iron tantalum fluoride (FeTaF₆) (space group Fm3̄m, No. 225), -2% uniaxial strain parallel to [001] | GGA-PBEsol | magnetic moment 0.4 μB/atom
GaAl₂N₂P (space group I4̄m2, No. 119) | HSE | calculated energy band gap 0.7 eV
LaYSbO₂ (space group I4mm, No. 107) | HSE (remark: doubtful: it includes the strain energy of another functional's geometry) | formation energy from the elements -2.8 eV atom⁻¹
Li2CdSnSe2Te2 (space group C2), on the lattice of Li2CdGeSe2Te2 | GGA-PBEsol | wavenumber of the lowest-lying optical phonon at the Brillouin zone centre (negative if imaginary) 36.39 cm^-1
B11 TiAu (space group P4/nmm, No. 129) | rev-vdW-DF2 | volume per atom 17 Å3/atom; vs expt.: TiAu (Pm-3m): volume 17.23 Å³/atom (diffraction)
GaB2P3 (space group P3m1), +1.6% biaxial strain in the (0001) plane | GGA-PBEsol | wavenumber of the lowest-lying optical phonon at the Brillouin zone centre (negative if imaginary) 102.7 cm^-1 | orientation-averaged phonon thermal conductivity at 300 K 62.32 W/(m K) | in-plane (⊥ c) lattice thermal conductivity at 300 K 72.06 W/(m K) | c-axis κ_lat at 300 K 42.85 W/(m K) | orientation-averaged phonon thermal conductivity at 300 K for isotopically pure material 66.67 W/(m K)
Ga₅Al₂P₃Sb₄ (space group R3m, No. 160), ε_biax = -1.5% in the (0001) plane | GGA-PBEsol | E(ε) − E(0) 4.924 meV atom⁻¹ | average in-plane stress (tensile positive) -2.162 GPa
ordered Sn₀.₂₅Ge₀.₁₂₅Si₀.₆₂₅ (space group Pmm2, No. 25) | HSE | formation energy from the elements 0.1 eV atom⁻¹
half-Heusler TiIrAs | AM05 | calculated lowest direct bandgap 0.776 eV
La3ZnSn2 (space group P4/mmm) | PET-MAD-S 1.6 (machine-learned potential) | volume per atom 29 Å3/atom
vanadium phosphide (VP₂) (space group C2/m, No. 12), -1.6% uniaxial strain parallel to [001] | PET-MAD-S 1.6 (machine-learned potential) | E(ε) − E(0) 3.126 meV atom⁻¹ | uniaxial stress (tension positive) -4.597 GPa
ordered In₀.₇₅Ga₀.₂₅Te (space group R3m, No. 160) | r2SCAN+D3(BJ) | calculated energy band gap 0.6 eV
Ca₂Sb₂O₇ (space group C2/m, No. 12) | SevenNet-0 (machine-learned potential) | volume per atom 17 Å3/atom; vs expt.: Ca2Sb2O7 (Fd-3m): volume 12.27 Å³/atom (diffraction)
Sr-Ag-In compound SrAgIn₂ (space group R3m, No. 160) | PET-OMAD-S (machine-learned potential) | wavenumber of the lowest-lying optical phonon at the Brillouin zone centre (negative if imaginary) 63.77 cm^-1
Cd3Hg2Te5 (space group I-4m2) | r²SCAN | volume per atom 35 Å3/atom
InSb-I | DFT-LDA | volume per atom 33 Å3/atom; vs expt.: volume 33.85 Å³/atom (diffraction)
Zr-Au-Al compound ZrAuAl₂ (space group P4/mmm, No. 123) | DFT-LDA | volume per atom 17 Å3/atom
half-Heusler TiPtGe (space group F-43m) | WC | volume per atom 17 Å3/atom
CaSnC₄N₄S₄ (space group C2, No. 5) | GGA-PBEsol | calculated energy band gap 2.2 eV
strontium calcium zinc arsenide (SrCaZnAs₂) (space group Cmc2₁, No. 36), ε_biax = +1.6% in the (100) plane, all other strains zero | GGA-PBEsol (remark: without LO-TO splitting) | maximum zone-center phonon frequency (no LO-TO splitting) 246 cm^-1
VMnAl2 (space group F-43m) | rSCAN (remark: doubtful) | electron effective mass m* 0.52 mₑ
magnesium copper aluminum selenide (Mg₂CuAlSe₄) (space group I4̄2m, No. 121) | HSE (remark: without LO-TO splitting) | maximum zone-center phonon frequency (no LO-TO splitting) 352 cm^-1
Mg₂Al₂Se₃Te₂ (space group P3̄m1, No. 164) | rev-vdW-DF2 | electron effective mass m* 0.31 mₑ
Ti2Se (space group P63/mmc), -3.6% biaxial strain in the (0001) plane | DFT-LDA | wavenumber of the lowest-lying optical phonon at the Brillouin zone centre (negative if imaginary) 96.08 cm^-1